First-principles data

r2SCAN gives Sb substituting for Co in PtCoO2 (space group R-3m) (1 in 7) an a of 2.875 angstrom, a c of 18.03 angstrom, a mean dopant–neighbour distance over the 6 closest atoms of 1.999 angstrom and a volumetric strain based on volume per atom of 5.173 %.

r2SCAN predicts that Sr4Te3 (space group No. 166) has an a of 4.673 angstrom and a c of 46.06 angstrom.

HSE06 gives beta-TaLi3O4 an a of 8.499 angstrom, a cell parameter along the b axis of 8.509 angstrom, a c of 9.273 angstrom and an angle between the a and c axes of the conventional cell of 117.1 °. Experimentally, TaLi3O4 (C2/c) has a = 8.508, b = 8.516, c = 9.338 Å (diffraction, on the paper's own axes).

r2SCAN gives Cs2IrClBr5 (space group I4mm) an a of 7.463 angstrom, a c of 10.91 angstrom, a density of 4.880 g cm⁻³, an average nearest-neighbor distance ⟨dNN⟩ of 2.738 angstrom and an average distance from Cs to its 12 nearest neighbors of 3.780 angstrom.

PBEsol gives Pt substituting for Co in L12 TiCo3 (space group Pm-3m) (1 in 24) an a of 3.546 angstrom, a mean dopant–neighbour distance over the 12 closest atoms of 2.562 angstrom and a volumetric strain based on volume per atom of 1.553 %.

r2SCAN predicts that AuPd3Te8 (space group No. 12) has an a of 10.46 angstrom, a cell parameter along the b axis of 8.185 angstrom and a c of 8.877 angstrom.

r2SCAN predicts that Y3Zn (space group Cmmm) has an a of 5.056 angstrom, a cell parameter along the b axis of 5.061 angstrom, a c of 8.832 angstrom, a density of 4.880 g cm⁻³, an average nearest-neighbor distance ⟨dNN⟩ of 3.202 angstrom and an average distance from Zn to its 8 nearest neighbors of 3.077 angstrom.

HSE06 gives Zn2HgSe3 (space group No. 9) an a of 7.160 angstrom, a cell parameter along the b axis of 12.44 angstrom, a c of 7.152 angstrom, a density of 6.277 g cm⁻³, an average nearest-neighbor distance ⟨dNN⟩ of 2.499 angstrom and an angle between the a and c axes of the conventional cell of 109.2 °.

r2SCAN predicts that Al5GaP4As2 (space group No. 156) has an a of 3.919 angstrom and a c of 19.19 angstrom.

r2SCAN gives Cd substituting for Ti (7-fold site) in Ti5Se4 (space group I4/m) (1 in 15) an a of 9.704 angstrom, a c of 3.571 angstrom, a mean dopant–neighbour distance over the 7 closest atoms of 2.788 angstrom and a volumetric strain based on volume per atom of 2.657 %.

r2SCAN predicts that gamma-ZrH (space group P42/mmc) has an a of 3.253 angstrom, a c of 4.960 angstrom, a density of 5.837 g cm⁻³, an average nearest-neighbor distance ⟨dNN⟩ of 2.045 angstrom and a minimum distance between any two atoms of 2.045 angstrom. Experiment gives it a = 3.243, c = 4.948 Å (diffraction).

r2SCAN predicts that Ga6Sr (space group No. 123) has an a of 4.335 angstrom, a c of 7.758 angstrom, a density of 5.764 g cm⁻³, an average nearest-neighbor distance ⟨dNN⟩ of 2.596 angstrom and an average distance from Ga to its 3 nearest neighbors of 2.541 angstrom.

r2SCAN predicts that substitutional iridium on the lithium site in lithium niobite (NbLiO2) (with 5.56% iridium) has an a of 2.914 angstrom, a c of 10.56 angstrom, a mean dopant–neighbour distance over the 6 closest atoms of 2.255 angstrom and a volumetric strain based on volume per atom of 1.888 %.

r2SCAN+D3(BJ) gives substitutional bismuth on the selenium site in 1T-VSe2 (1/18 substitution) an a of 3.434 angstrom and a mean dopant–neighbour distance over the 3 closest atoms of 2.952 angstrom.

r2SCAN gives substitutional tungsten on the molybdenum site (site 2 of 4) in AgPt2Mo9 (space group No. 10) (1/18 substitution) an a of 5.600 angstrom, a cell parameter along the b axis of 3.951 angstrom, a c of 8.857 angstrom, a mean dopant–neighbour distance over the 12 closest atoms of 2.802 angstrom and a volumetric strain based on volume per atom of 0.080 %.

PBEsol gives Pb5SSe4 (space group No. 87) an a of 9.582 angstrom and a c of 6.070 angstrom.

r2SCAN predicts that In6NP4As (space group No. 146) has an a of 7.066 angstrom, a c of 20.05 angstrom, a density of 5.183 g cm⁻³, an average nearest-neighbor distance ⟨dNN⟩ of 2.402 angstrom and a mean nearest-neighbour distance of In of 2.322 angstrom.

r2SCAN+D3(BJ) gives substitutional antimony on the selenium site in GaPSe4 (space group No. 112) (1/32 substitution) an a of 6.129 angstrom, a c of 8.899 angstrom, a mean dopant–neighbour distance over the 2 closest atoms of 2.609 angstrom and a volumetric strain based on volume per atom of 1.041 %.

r2SCAN gives substitutional gallium on the zinc site in ZnCu2Au (space group No. 123) (1/8 substitution) an a of 3.809 angstrom, a c of 3.741 angstrom, a mean dopant–neighbour distance over the 12 closest atoms of 2.679 angstrom and a volumetric strain based on volume per atom of 0.282 %.

r2SCAN gives B substituting for C (next to 3 Hf and 3 Zr) in Hf2Zr2C3 (space group P-1) (1 in 12) an a of 3.325 angstrom, a cell parameter along the b axis of 5.711 angstrom, a c of 5.756 angstrom, a mean dopant–neighbour distance over the 6 closest atoms of 2.353 angstrom and a volumetric strain based on volume per atom of 0.863 %.

HSE06 predicts that CaBa3Ge2O8 (space group No. 164) has an a of 5.907 angstrom and a c of 7.477 angstrom.

r2SCAN predicts that substitutional sodium on the cadmium site in CdSe (space group No. 225) (1/16 substitution) has an a of 5.694 angstrom and a volumetric strain based on volume per atom of 0.444 %.

HSE06 predicts that Zn10S2TeSe7 (space group P1) (far pair) has an a of 10.64 angstrom, a cell parameter along the b axis of 10.64 angstrom, a c of 10.64 angstrom and a shortest Te···Te pair distance d_min of 6.965 angstrom.

r2SCAN predicts that ZnCu4Zr (space group No. 216) has an a of 6.878 angstrom.